When HfMoO5 [Pm] (+3% biaxial strain in the (001) plane) is calculated with HSE06@PBE, the computed min. direct gap is 2.618 eV.

We ran LDA on tetragonal HfO4Si [I-4m2] and found that its elastic constant C33 is 344.2 GPa, its elastic constant C44 is 54.02 GPa, its VRH Poisson's ratio is 0.351, its longitudinal sound velocity v_l (polycrystalline) is 6.880 km s⁻¹, its v_t (polycrystal) is 3.294 km s⁻¹ and its Θ_D (elastic) is 495.8 K.

When CdZnSSe [P3m1] (-1% biaxial strain in the (0001) plane) is calculated with Stillinger-Weber (force field), the lowest optical phonon frequency at Γ (imaginary shown as negative) is 93.89 cm⁻¹.

We ran PBEsol on TiS2 [P42/nmc] and found that its volume is 17.5 A^3/atom. Experimentally, TiS2 (C2/m) has a volume of 39.12 Å³/atom (diffraction).

We ran SevenNet-l3i5 (machine-learned potential) on rhombohedral GaIn2O6Sc [R3] ((10-10)-plane biaxial strain: +3%) and found that its E(ε) − E(0) is 16.00 meV/atom and its mean in-plane normal stress in the tension-positive convention is 6.893 GPa.

When hexagonal SeZn is calculated with LDA, the lowest optical phonon frequency at Γ (imaginary shown as negative) is 52.79 cm⁻¹.

We ran PBEsol on monoclinic ordered Si2.5Ge0.5Sb4 [Pm] (ε_[100] = +1%, uniaxial) and found that its longest Sb–X distance (X = first-shell neighbor) is 2.730 angstrom and its mean strain normal to the load axis is -0.264 %.

We ran mBJ on triclinic La4LuO12Sc3 [P-1] (+4.5% shear, axes [010] and [100]) (remark: doubtful) and found that its directional harmonic mean hole mass ⟨1/m_h*⟩⁻¹ is 1.905 m_e.

When Pt2Cu3Al3 [P-6m2] is calculated with PBE, the D(E) averaged from about 0.2 eV below to about 0.2 eV above E_F is 0.446 states/eV per atom.

When rhombohedral ordered Cd0.5Zn0.5SiO3 [R3] (ε_[1-100] = +2%, uniaxial) is calculated with CHGNet 0.3.0 (machine-learned potential), the E(ε) − E(0) is 2.925 meV/atom and the uniaxial stress (tension positive) is 4.288 GPa.

We ran rigid-ion Morse (force field) on cubic O3SrTi ((001)-plane biaxial strain: +4.5%) and found that its E(ε) − E(0) is 34.15 meV/atom and its mean in-plane normal stress in the tension-positive convention is 9.382 GPa.

When Sr2ZrTiO6 [Amm2] is calculated with r2SCAN+rVV10, the volume is 13.2 A^3/atom.

When tetragonal ordered In0.5Al0.5N [I-42d] is calculated with LAK (remark: doubtful: it includes the strain energy of another functional's geometry), the relative energy E_rel (reference: Cm structure) is -55.27 meV/atom.

We ran rev-vdW-DF2 on orthorhombic NbW2 [Fmmm] and found that its D(E) averaged from about 0.2 eV below to about 0.2 eV above E_F is 0.456 states/eV per atom and its Fermi-surface average of v_F is 7.942 10⁵ m/s.

When tetragonal F6FeNaRh [P42nm] is calculated with PBE+U, the cell parameter a is 4.906 angstrom and the c is 9.832 angstrom.

When monoclinic SeTe7WZr3 [Pm] is calculated with r2SCAN+rVV10, the computed bandgap energy is 0.00 eV.

We ran PET-OMat-S+D3(BJ) (machine-learned potential) on rhombohedral Bi2Te3 [R-3m] ((0001)-plane biaxial strain: +2%) and found that its E(ε) − E(0) is 4.397 meV/atom and its mean in-plane normal stress in the tension-positive convention is 1.047 GPa.

We ran r²SCAN on orthorhombic MoN2Ti3 [Imm2] and found that its longest Ti–X distance (X = first-shell neighbor) is 2.091 angstrom.

When rhombohedral ordered Na0.8Li0.2F [R-3m] is calculated with PBEsol, the ΔE_f is -2.73 eV per atom.

When orthorhombic Ge2N2O [Cmc21] is calculated with PBE, the computed bandgap energy is 2.88 eV.

We ran LDA on tetragonal Ni3V [I4/mmm] (lattice parameters set to VPd3 values) and found that its computed bandgap energy is 0.00 eV.

We ran PBEsol on cubic AgCl4Cu3 [P-43m] (remark: without LO-TO splitting) and found that its top zone-centre optical mode is 244 cm⁻¹.

When cubic ordered Zr0.25Ti0.75N [Pm-3m] is calculated with RPBE, the volume is 10.5 A^3/atom.

We ran PET-OMat-S (machine-learned potential) on monoclinic ordered KNaSi0.25Ge0.75As2 [C2] ((001)-plane biaxial strain: -1.2%) and found that its E(ε) − E(0) is 0.871 meV/atom and its mean in-plane normal stress in the tension-positive convention is -0.401 GPa.

When orthorhombic CoPd [Cmmm] (ε_[001] = +2%, uniaxial) is calculated with PBE, the magnetic moment is 1.10 μB per atom. In the lab, unstrained CoPd (phase not stated) shows a saturation moment per atom of 1.16 μB.

We ran PBE on monoclinic CGeSi4 [Cm] (remark: doubtful: it includes the strain energy of another functional's geometry) and found that its ΔE_f is 0.21 eV per atom.

We ran LDA on tetragonal ordered Cd0.5Hg0.5S [P-4m2] and found that its ΔE_f is -0.47 eV per atom.

We ran PBEsol on monoclinic GePdPtSi [Pm] and found that its cell parameter a is 5.689 angstrom, its lattice constant b is 3.564 angstrom, its c is 6.073 angstrom, its D_calc is 10.85 g/cm3, its average distance from each atom to its closest neighbor is 2.460 angstrom and its β (conventional cell) is 90.00 °.

We ran r²SCAN on cubic Mn [Fm-3m] (remark: doubtful) and found that its D(E) averaged from about 0.2 eV below to about 0.2 eV above E_F is 1.322 states/eV per atom and its Fermi-surface average of v_F is 4.303 10⁵ m/s.

We ran SevenNet-0 (machine-learned potential) on orthorhombic Si4TaTi2V [Pmm2] ((001)-plane biaxial strain: +1%) (remark: doubtful: it relaxed to a cell whose proportions differ from the given one's by over 8%) and found that its E(ε) − E(0) is 1.741 meV/atom and its mean in-plane normal stress in the tension-positive convention is 1.826 GPa.

When trigonal ordered CdSe0.5Te0.5 [P3m1] (at p = 8 GPa) is calculated with LDA, the volume change is -11.24 %.

When B2 RuTi [Pm-3m] is calculated with PBE, the volume is 14.6 A^3/atom. When it is measured, the volume is 14.47 Å³/atom (diffraction).